DFT results

| crystal | symmetry | functional | result | measured |
|---|---|---|---|---|
| RbHgScF6 | Amm2 | r²SCAN+rVV10 | density 4.42 g/cm³; energy above competing phases 77 meV/atom; cohesive energy 4.34 eV/atom | - |
| CsPrBi2 | R-3m | DFT-PBE | density 6.45 g/cm³; energy above competing phases 278 meV/atom; states at Fermi level 0.90 per eV per atom | - |
| PmRu2P2 | I4/mmm | DFT-r2SCAN | density 8.38 g/cm³; states at Fermi level 0.418 per eV per atom | - |
| monoclinic neodymium phosphate | - | DFT-r2SCAN | formation energy -3.26 eV/atom | formation enthalpy = -1965 kJ/mol (monazite, powder, 298.15 K, high temperature drop solution calorimetry) |
| TiPdGe | P-62m | DFT-r2SCAN | formation energy -0.70 eV/atom | - |
| hexagonal CsPrS2 | P6_3/mmc, #194 | DFT-PBE | formation energy -1.81 eV/atom | - |
| Sr3CoPtO5 | C2/c | r²SCAN+U | density 6.83 g/cm³; energy above competing phases -1 meV/atom | - |
| orthorhombic LaCrOTe2 | Pnma, #62 | DFT-r2SCAN | largest altermagnetic splitting 0.15 eV; mean altermagnetic splitting 0.033 eV; lead of the best altermagnetic order over the best other 3.1 meV per magnetic atom | - |